First-principles data

At the rSCAN level, monoclinic GaKSiS₄ (#5) (remark: doubtful: it includes the strain energy of another functional's geometry) shows a formation enthalpy of -0.98 eV atom⁻¹. At the G0W0+BSE level, cubic PdRb₂H₆ (#225) (-1% biaxial strain parallel to (001)) shows a binding energy of the lowest Q = 0 exciton of 1.336 eV and a RI at 589 nm (incl. excitons) of 1.771. According to PBEsol, tetragonal Ag₂Pd₅Mg (#139) has an electronic density of states near the Fermi level (within about 0.2 eV) of 0.790 states/eV per atom, a G_Hill of 51.53 GPa, a VRH Young's modulus of 139.2 GPa, a stiffness matrix element C11 of 191.5 GPa, a stiffness matrix element C12 of 139.5 GPa and a stiffness matrix element C13 of 134.8 GPa. According to SevenNet-l3i5 (machine-learned potential), rhombohedral Sn₂Ge₂Si₃ (#160) has a formation enthalpy of 0.10 eV atom⁻¹. According to rSCAN, cubic ordered In₀.₅Ga₀.₅Se (#227) (remark: doubtful: it includes the strain energy of another functional's geometry) has a total energy with respect to the P4/mmm-ordered phase of -16.02 meV atom⁻¹. At the LDA+U level, trigonal Fe₂O (#164) shows a magnetic moment of 2.34 Bohr magnetons per atom. According to r2SCAN, CaIrIn (Pnma) has a B0 of 90 GPa. At the MS0 level, monoclinic ordered CsK₀.₅Rb₀.₅Se₃ (#8) shows an electron effective mass m* of 0.56 m0. According to r2SCAN, MoPt2 (Immm) (+2% biaxial strain in the (010) plane) has an electronic density of states near the Fermi level (within about 0.2 eV) of 0.597 states/eV per atom, a mean Fermi speed of 5.286 10⁵ m/s, a strain energy Es of 14.31 meV atom⁻¹ and an avg. in-plane stress (+ = tension) of 7.274 GPa. At the HSE06+D3 level, C3H5AuClN (P21/m) (at 2 GPa) shows a cell volume per atom of 11.2 Å³/atom. At the r²SCAN+D3(BJ) level, trigonal ordered Ga₀.₈₇₅Al₀.₁₂₅Te (#156) (cell parameters taken from Ga₇AlSe₈) shows a G_Hill of 35.47 GPa, a VRH Young's modulus of 92.08 GPa, a stiffness matrix element C11 of 142.9 GPa, a stiffness matrix element C12 of 57.84 GPa and a stiffness matrix element C13 of 42.27 GPa. At the HSE06+D3 level, triclinic C₂₀H₂₈O₄ (#2) shows a cell volume per atom of 8.3 Å³/atom. At the WC level, orthorhombic VLaO₃ (#74) shows an electronic density of states near the Fermi level (within about 0.2 eV) of 0.754 states/eV per atom and a max. atomic spin moment ms of 1.143 μ_B. Experimentally, VLaO3 (distorted perovskite, Pnma) has an ordered moment of 1.3 μB (for V, neutron scattering). According to PBEsol, orthorhombic AlCuTi (#74) has a formation enthalpy of -0.33 eV atom⁻¹. At the WC level, tetragonal ZrSiS₄ (#141) (at 4 GPa) shows a calculated band-gap energy of 1.43 eV. At the PBEsol level, monoclinic Tl₂ScYS₄ (#10) shows a transverse wave speed cT in a polycrystalline solid of 2.298 km s⁻¹ and an elastic Debye temperature θD of 264.9 K. According to PET-MAD-S 1.6 (machine-learned potential), orthorhombic Al₂TlIn₃Sb₆ (#25) has a B0 of 44 GPa. According to MS0, UAsTe (P4/nmm) (+4.5% biaxial strain in the (001) plane, other dimensions held) has an electronic density of states near the Fermi level (within about 0.2 eV) of 1.018 states/eV per atom, a spin polarisation of the electronic states near the Fermi level of 83.31 %, a max. atomic spin moment ms of 2.427 μ_B, a strain energy Es of 44.79 meV atom⁻¹ and an avg. in-plane stress (+ = tension) of 6.040 GPa. In experiments on unstrained UAsTe (I4/mmm), the ordered moment is 1.29 μB (for U, neutron diffraction). At the MS-PBEl level, cubic InTi₃N (#221) (-1.6% uniaxial strain parallel to [001]) shows a strain energy Es of -1.617 meV atom⁻¹ and a σ_uniaxial (tensile > 0) of 0.982 GPa. At the HSE06 level, rhombohedral Sb₂S₃ (#167) (at 0.5 GPa) shows a calculated band-gap energy of 1.75 eV. In the lab, Sb2S3 (Pnma) at ambient pressure shows a band gap of 1.7 eV (0 K). At the AK13 level, rhombohedral Be₂Cd₅S₆Se (#160) shows a hole effective mass (harmonic mean over directions) of 0.745 m0. At the PET-OMat-S (machine-learned potential) level, orthorhombic Co₅Ta₃ (#65) (-3.6% uniaxial strain parallel to [010]) shows a strain energy Es of 10.66 meV atom⁻¹ and a σ_uniaxial (tensile > 0) of -7.039 GPa. At the HISS level, tetragonal Ag₃V (#139) (remark: not the ground state) shows a calculated band-gap energy of 0.00 eV. At the PBEsol level, tetragonal Ga₄Co₅Fe (#123) (+1.6% biaxial strain parallel to (100)) shows a lattice parameter c of 14.37 Å, a ρ of 9.069 g/cc, a nearest-neighbor distance averaged over all atoms of 2.457 Å, a shortest Fe nearest-neighbour distance of 2.425 Å, a longest Fe bond length in the first coordination shell of 2.425 Å and a lattice strain perpendicular to the (100) planes of -1.916 %.